Compound, Space group, System, Method, Result, measured
Ni₃Zr₃Sb₄, "I4̄3d, cubic", "Ir-on-Ni substitution, sublattice concentration 1/12", DFT (r2SCAN), a 9.128 Å; mean distance between the dopant and its 8 nearest neighbours 2.720 Å; relative change in mean atomic volume 1.174 %, -
HgTe, P3221, -, DFT (PBE), a 4.754 Å; cell length c 10.43 Å, -
GaTlPAs, "R3m, rhombohedral", -, DFT (PBEsol), a 4.127 Å; cell length c 20.21 Å; crystal density 6.351 g/cm^3; average nearest-neighbor distance 2.439 Å; smallest interatomic separation 2.346 Å, -
Co₂LaGe₂, "I4/mmm, tetragonal", -, DFT (PBE), a 4.068 Å; cell length c 10.45 Å; crystal density 7.718 g/cm^3; average nearest-neighbor distance 2.530 Å; smallest interatomic separation 2.362 Å, "a = 4.11, c = 10.26 Å (powder X-ray diffraction)"
RhLi₄H₄, "I4/m, tetragonal", "Pd-on-Rh substitution, sublattice concentration 1/4", DFT (PBEsol), a 6.222 Å; cell length c 4.033 Å; mean distance between the dopant and its 4 nearest neighbours 1.798 Å; relative change in mean atomic volume 0.267 %, -
NbTaC, "P3m1, trigonal", -, DFT (PBE), a 3.130 Å; cell length c 4.975 Å, -
beta-MoB2, R-3m, "Re substituting for Mo, 12.5% Re", DFT (PBEsol), a 3.001 Å; cell length c 20.75 Å; mean distance between the dopant and its 10 nearest neighbours 2.327 Å; relative change in mean atomic volume -0.367 %, -
PtAs2, Pa-3, "Ir substituting for Pt, 1 in 8", DFT (r2SCAN), a 6.002 Å; mean distance between the dopant and its 6 nearest neighbours 2.471 Å; relative change in mean atomic volume -0.298 %, -